DFT results

When the (001) FeGeO₃ clinopyroxene surface in C2/c (film thickness 5.0 Å) is calculated with HSE06 hybrid DFT, the ionization potential (IP) is 6.01 eV.
We ran r2SCAN+rVV10 on a 2D sheet of lizardite-1T (Mg₃H₄Si₂O₉) (2-layer-thick film) (remark: doubtful) and found that its ionization potential (IP) is 0.80 eV.
We ran TASK on the (110) surface of SnSiGe2 in Imm2 (3.9 Å film, hydrogen-capped) and found that its ionization potential (IP) is 5.88 eV.
When the (010) Ca₄PBr₅ surface in C2/m (film thickness 6.2 Å) is calculated with r2SCAN+SOC, the ionization potential (IP) is 4.22 eV.
When a (110) film of Bi3SbS6 (about 8 Å thick (on the ordered crystal's own axes)) is calculated with HSE06 hybrid DFT, the ionization potential (IP) is 5.50 eV.
When the (010) surface of SrTiO3 in P21/m (3.8 Å film) is calculated with GGA-PBEsol, the ionization potential (IP) is 5.34 eV. As measured, SrTiO3 (cubic perovskite, Pm-3m) has an ionisation energy of 7.5 eV ((001) face, photoelectron spectroscopy).
When a (100)-oriented slab of MgK₂GeSe₄ (slab thickness of about 12 Å, surface indexed in the ordered cell) is calculated with HSEsol, the ionization potential (IP) is 6.46 eV.
We ran HSE06 hybrid DFT on a (11-20)-oriented slab of RaO (~12 Å thick, outermost Ra replaced by Ba) and found that its ionization potential (IP) is 2.69 eV.
We ran HSE12+SOC on the (010) PdCsBr₃ surface in C2/m (film thickness 16.1 Å) and found that its ionization potential (IP) is 7.40 eV.
When the (001) CrBr₂ surface in P4₂/mnm (film thickness 7.5 Å) is calculated with vdW-DF-cx, the ionization potential (IP) is 5.32 eV.
We ran HSE06 hybrid DFT on the (11-20) NiInO₃ surface in R3c (film thickness 10.4 Å) and found that its ionization potential (IP) is 7.02 eV.
We ran HSEsol on the (010) surface of CsAsH in C2/m (11.3 Å film) and found that its ionization potential (IP) is 2.41 eV.
When the (010) Zn₃CdSe₂Te₂ surface in Cm (film thickness 6.3 Å) is calculated with HSE06 hybrid DFT, the ionization potential (IP) is 6.16 eV.
We ran r2SCAN+D4 on a 2D sheet of UB₂O₆ in C2 (3-layer-thick film) and found that its ionization potential (IP) is 8.28 eV.
We ran HSE06 hybrid DFT on the (110) Pb₂SeTe surface in P2/m (film thickness 11.5 Å) and found that its ionization potential (IP) is 4.99 eV.
When a neutral missing Se atom (site 3 of 6) in a sheet of In₄Se₃S (simulation box of 32 atoms) is calculated with HSE06 hybrid DFT (remark: doubtful), the ionization potential (IP) is 5.89 eV.
When the (100) perovskite CoNaF₃ surface (film thickness 11.2 Å) is calculated with r2SCAN meta-GGA (remark: not the ground state), the ionization potential (IP) is 5.44 eV.
When the (100) ramsdellite TiO₂ surface (film thickness 18.8 Å) is calculated with GGA-PBEsol, the ionization potential (IP) is 7.98 eV. When TiO2 (anatase, I41/amd) is measured, the ionisation energy is 7.3 eV (valence band maximum relative to vacuum).
When the (11-20) Cu₂CaSrAs₂ surface in P-3m1 (film thickness 4.2 Å) is calculated with r2SCAN meta-GGA, the ionization potential (IP) is 3.72 eV.
When a 2D sheet of PH₄Br in P4/nmm (1 ML) is calculated with HSE06+D3, the ionization potential (IP) is 7.12 eV.
When the (110) OsSr₂H₆ surface in Fm-3m (film thickness 8.0 Å) is calculated with TASK, the ionization potential (IP) is 3.54 eV.
When a W substitutional on Mo (next to 4 S and 2 Te) in a sheet of Mo₂S₃Te (1/12 substitution) is calculated with r2SCAN+rVV10 (remark: doubtful), the ionization potential (IP) is 6.17 eV.
We ran HSE06 hybrid DFT on a (110)-oriented slab of TiNaCs₂Cl₆ (~11 Å thick, outermost Cl replaced by Br) and found that its ionization potential (IP) is 5.84 eV.
We ran HSE12 on the (100) BiVO₃ surface in Pnma (film thickness 8.4 Å) (remark: doubtful: this k-mesh is coarse for a metal) and found that its ionization potential (IP) is 5.51 eV.
We ran SG4 on the (010) HgK₂Te₂ surface in C2/m (film thickness 7.0 Å) and found that its ionization potential (IP) is 4.68 eV.
We ran mTASK on the (0001) hexagonal HoH₃O₃ surface (film thickness 3.5 Å) and found that its ionization potential (IP) is 3.64 eV.
When the (11-20) Fe₃Ti₂Sb₂ surface in R3m (film thickness 8.3 Å) is calculated with HSE06 hybrid DFT, the ionization potential (IP) is 4.25 eV.
When the (010) surface of Ca2HfPbO6 in P21/c (5.8 Å film) is calculated with r2SCAN meta-GGA, the ionization potential (IP) is 5.77 eV.
When the (010) LaO₂ surface in Amm2 (film thickness 5.6 Å) is calculated with HISS, the ionization potential (IP) is 6.41 eV.
We ran GGA-PBEsol on a (110) film of K2Li2SnTe4 (about 9 Å thick (on the ordered crystal's own axes), with S for the outermost Te) and found that its ionization potential (IP) is 5.39 eV.
When the (100) ZnHg₃Te₄ surface in I-42m (film thickness 12.8 Å) is calculated with HSE06 hybrid DFT, the ionization potential (IP) is 5.58 eV.
When the (11-20) Bi₂CaO₆ surface in P-31m (film thickness 11.1 Å) is calculated with DFT-LDA, the ionization potential (IP) is 7.41 eV.